Crystal, Space group, Case, experimental value, Theory, Remark, Result
Ge8SSe4Te3, Pm, +3% uniaxial strain along [010], -, rev-vdW-DF2, doubtful, electron effective mass 0.24 m0
Ga2PSb, "P-4m2, tetragonal", "+2.4% (001) biaxial strain, out-of-plane dimension fixed", -, DFT-PBE, -, strain energy per atom 10.48 meV/atom; average in-plane stress (σxx + σyy)/2 (tensile > 0) 2.789 GPa
Ba2NbTiO6, P4/mmm, -, -, DFT (LDA), -, volume per atom 12.8 Å3/atom
nickelous bromide, "R-3m, rhombohedral", -, -, CHGNet 0.3.0+D3(BJ) (machine-learned potential), -, frequency of the lowest Γ-point optical mode (negative values denote imaginary frequencies) 58.51 1/cm
In2AlP2Sb, "I-4m2, tetragonal", -, -, DFT (r2SCAN), without LO-TO splitting, highest phonon wavenumber at q = 0 (without LO–TO splitting) 379 1/cm
Al8PAs6Sb, "Pmm2, orthorhombic", -, -, PET-OMAD-S (machine-learned potential), -, GH 35.74 GPa; VRH Young's modulus 90.94 GPa
Si2VMo2N5, "R3m, rhombohedral", uniaxial strain ε = +1.5% along [0001], -, DFT-PBEsol, -, average DOS within approximately ±0.2 eV of the Fermi level 0.410 states/eV per atom; strain energy per atom 3.519 meV/atom; σ_uniaxial (tensile > 0) 8.569 GPa
molybdenum, "I4/mmm, tetragonal", -, Mo (Im-3m): volume 15.59 Å³/atom (diffraction), MACE-MPA-0 (machine-learned potential), -, volume per atom 16.0 Å3/atom